We ran hybrid DFT (HSE06) on NScZr in P-6m2 (remark: without LO-TO splitting) and found that its highest phonon wavenumber at q = 0 (without LO–TO splitting) is 550 cm-1.
When FeN2 in Pnnm is calculated with DFT (PBEsol) (remark: without LO-TO splitting), the highest phonon wavenumber at q = 0 (without LO–TO splitting) is 1061 cm-1.
When CaLi2Rb2Se4Zn in C222 is calculated with DFT (r2SCAN) (remark: without LO-TO splitting), the highest phonon wavenumber at q = 0 (without LO–TO splitting) is 400 cm-1.
We ran hybrid DFT (HSE06) on HfO6Sn2 in P-31m (uniaxial strain ∥ [0001]: +2.4%) (remark: without LO-TO splitting) and found that its highest phonon wavenumber at q = 0 (without LO–TO splitting) is 725 cm-1.
We ran hybrid DFT (HSE06) on Cu2Sb-type manganese aluminum germanide in P4/nmm (pressure: 15 GPa) (remark: doubtful; without LO-TO splitting) and found that its highest phonon wavenumber at q = 0 (without LO–TO splitting) is 389 cm-1.
We ran DFT (LDA) on CuAu-ordered CuGaS2 in P-4m2 (remark: without LO-TO splitting) and found that its highest phonon wavenumber at q = 0 (without LO–TO splitting) is 348 cm-1. In experiments on CuGaS2 (chalcopyrite, I-42d), the highest zone-centre phonon is 372 cm⁻¹ (Raman spectroscopy).
When IrGa2 in Fm-3m is calculated with vdW-DF-C09 (remark: without LO-TO splitting), the highest phonon wavenumber at q = 0 (without LO–TO splitting) is 202 cm-1.
We ran DFT (PBEsol) on Ca3LaO9Y3 in R3 (remark: without LO-TO splitting) and found that its highest phonon wavenumber at q = 0 (without LO–TO splitting) is 604 cm-1.
We ran hybrid DFT (HSE06) on KRhTe2 in P-3m1 (remark: without LO-TO splitting) and found that its highest phonon wavenumber at q = 0 (without LO–TO splitting) is 210 cm-1.
When Ge5Pb3 in R3m is calculated with PET-MAD-S 1.6 (machine-learned potential) (remark: without LO-TO splitting), the highest phonon wavenumber at q = 0 (without LO–TO splitting) is 276 cm-1.
We ran DFT (r2SCAN) on Y3Sc2InN6 in P3m1 (remark: without LO-TO splitting) and found that its highest phonon wavenumber at q = 0 (without LO–TO splitting) is 609 cm-1.
We ran DFT (PBEsol) on MoPdZr2 in Fm-3m (remark: without LO-TO splitting) and found that its highest phonon wavenumber at q = 0 (without LO–TO splitting) is 201 cm-1.
When Pb3SeSn2Te4 in R-3m ((11-20) in-plane biaxial strain of +1.6%) is calculated with DFT (r2SCAN) (remark: without LO-TO splitting), the highest phonon wavenumber at q = 0 (without LO–TO splitting) is 133 cm-1.
When Cu2Zr3 in I4/mmm is calculated with DFT (r2SCAN) (remark: without LO-TO splitting), the highest phonon wavenumber at q = 0 (without LO–TO splitting) is 225 cm-1.
When ordered GaP0.2As0.8 in I-4m2 ((001) in-plane biaxial strain of +0.8%) is calculated with PET-MAD-S 1.6 (machine-learned potential) (remark: without LO-TO splitting), the highest phonon wavenumber at q = 0 (without LO–TO splitting) is 345 cm-1.
We ran DFT (PBEsol) on Ca2CsP2Rb in P4mm (remark: without LO-TO splitting) and found that its highest phonon wavenumber at q = 0 (without LO–TO splitting) is 246 cm-1.
When CaSr2Te3 in P-3m1 is calculated with DFT (PBEsol) (remark: without LO-TO splitting), the highest phonon wavenumber at q = 0 (without LO–TO splitting) is 199 cm-1.
When beryllium telluride in P42/mnm (uniaxial strain ∥ [110]: +1%) is calculated with r²SCAN+D4 (remark: without LO-TO splitting), the highest phonon wavenumber at q = 0 (without LO–TO splitting) is 509 cm-1. In the lab, BeTe (F-43m) shows a highest zone-centre phonon of 461 cm⁻¹ (film, Raman scattering).
When Bi2CsRbZn2 in P4mm is calculated with DFT (PBEsol) (remark: without LO-TO splitting), the highest phonon wavenumber at q = 0 (without LO–TO splitting) is 150 cm-1.
We ran SevenNet-0 (machine-learned potential) on Sc2SbBi in P63/mmc (at 1.5 GPa) (remark: without LO-TO splitting) and found that its highest phonon wavenumber at q = 0 (without LO–TO splitting) is 183 cm-1.
When CdHg3Zn4S8 in P3m1 is calculated with DFT (PBEsol) (remark: without LO-TO splitting), the highest phonon wavenumber at q = 0 (without LO–TO splitting) is 332 cm-1.
When RbCd4P2As in R-3m is calculated with PBEsol+D3(BJ) (remark: without LO-TO splitting), the highest phonon wavenumber at q = 0 (without LO–TO splitting) is 293 cm-1.
When distrontium silicate in I4/mmm is calculated with AM05 (remark: without LO-TO splitting), the highest phonon wavenumber at q = 0 (without LO–TO splitting) is 606 cm-1.
We ran PET-MAD-S 1.6 (machine-learned potential) on GeO8SiSn2 in Imm2 (remark: without LO-TO splitting) and found that its highest phonon wavenumber at q = 0 (without LO–TO splitting) is 858 cm-1.